crystal	space group	case	experiment	method	remark	result
Ti2Rh6H	Fm-3m	-	-	r2SCAN meta-GGA	-	net magnetic moment μ 0.00 μB/atom
Sc4As2O9	P1	-	-	r2SCANh	-	formation enthalpy -2.85 eV/atom
Fe5B2	C2/c	-	-	r2SCAN+rVV10	-	shear modulus μ 87 GPa; tensile modulus 229 GPa
ZnAl2Se2S2	C2	(11-1) surface	-	r2SCAN+rVV10	may be polar	surface energy 0.72 J/m²
wurtzite boron monophosphide	P63mc	-	BP (F-43m): formation enthalpy -115 kJ/mol (give or take 0.024, from β-rhombohedral boron and white phosphorus, at 298 K, by fluorine combustion calorimetry)	r2SCAN+rVV10	-	formation enthalpy -0.48 eV/atom
zinc-blende CdTe	F-43m	-	volume 34.01 Å³/atom (diffraction)	r2SCAN meta-GGA	-	average volume per atom 35.3 Å3/atom
PaV3O6	R3	-	-	r2SCAN+U	-	net magnetic moment μ 0.20 μB/atom
β-mercury(II) chromate	-	-	-	HSE06+D3	-	formation enthalpy -1.04 eV/atom
CaGd2Te4	C2/m	temperature: 300	-	Boltzmann equation in r2SCAN	without scattering by spins	mean phonon thermal conductivity at 300 K calculated with the r2SCAN functional 2.5 W/mK; lattice thermal conductivity along the least conductive direction at 300 K (BTE, r2SCAN) 1.60 W/mK; ratio of κL in the most conductive direction to that in the least conductive at 300 K (Boltzmann transport, r²SCAN) 2.25
neodymium oxyselenide	P-3m1	-	-	Boltzmann equation in the hybrid HSE06	-	relative coherence contribution to the lattice thermal conductivity at 300 K (BTE, HSE06) 1.00 %; max-to-min anisotropy ratio of the phonon thermal conductivity at 300 K from HSE06 BTE calculations 1.51; smallest principal value of the HSE06 BTE lattice thermal conductivity tensor at 300 K 9.29 W/mK; mean relative phonon linewidth at 300 K (BTE, HSE06) 1.30 %; orientation-averaged phonon thermal conductivity at 300 K calculated with the HSE06 hybrid functional 12.4 W/mK
Na3Pt7B2	R-3m	(01-15) surface	-	r2SCAN meta-GGA	-	vacuum work function 4.14 eV
Tl3FeCl5	I4/mcm	-	volume 28.89 Å³/atom (diffraction)	r2SCAN meta-GGA	-	average volume per atom 28.5 Å3/atom